[r²SCAN] ilmenite MgSnO3: heat of formation = -2.39 eV atom⁻¹
[PET-OMat-S (machine-learned potential)] InGaAs2 [Pmc21]: heat of formation = -0.27 eV atom⁻¹
[MACE-MPA-0 (machine-learned potential)] Y4S5O [P21212]: heat of formation = -2.28 eV atom⁻¹
[PBE+D3(BJ)] Sb2Te3 [Pnma]: heat of formation = -0.07 eV atom⁻¹ [expt.: Sb2Te3 (rhombohedral, R-3m): formation enthalpy = -56.5 kJ/mol (298 K)]
[PET-MAD-S 1.6 (machine-learned potential)] CsCl-type RuAl: heat of formation = -0.71 eV atom⁻¹ [expt.: formation enthalpy = -124.1 kJ/mol (powder, direct synthesis calorimetry)]
[GGA-PBEsol] trigonal GeCSi2O8 [P3] (remark: doubtful: it includes the strain energy of another functional's geometry): heat of formation = -1.98 eV atom⁻¹
[GGA-PBEsol] tetragonal TiVN2 [P4/mmm]: heat of formation = -1.57 eV atom⁻¹
[r²SCAN+D3(BJ)] triclinic Sn3Se2S4 [P-1]: heat of formation = -0.53 eV atom⁻¹
[GGA-PBE] tetragonal FeSe [P4/nmm] (remark: doubtful: it includes the strain energy of another functional's geometry): heat of formation = -0.24 eV atom⁻¹ [expt.: formation enthalpy = -69 kJ/mol (298 K)]
[RPBE] orthorhombic TaMoIr2Si2 [Pmc21] (remark: doubtful: it includes the strain energy of another functional's geometry): heat of formation = -0.62 eV atom⁻¹
[MACE-MPA-0 (machine-learned potential)] CrCo [P4/mmm]: heat of formation = 0.05 eV atom⁻¹
[r²SCAN] TiNiGe2 [Pmn21]: heat of formation = -0.30 eV atom⁻¹
[LDA] rhombohedral ZnGeN2 [R3m] (remark: doubtful: it includes the strain energy of another functional's geometry): heat of formation = -0.42 eV atom⁻¹
[MACE-MPA-0 (machine-learned potential)] CsCl-type RhIn [Pm-3m]: heat of formation = -0.45 eV atom⁻¹
[r²SCAN] Janus PtSSe (remark: doubtful: it includes the strain energy of another functional's geometry): heat of formation = -0.41 eV atom⁻¹
[GGA-PBE] GeSnO4 [P21/c]: heat of formation = -1.57 eV atom⁻¹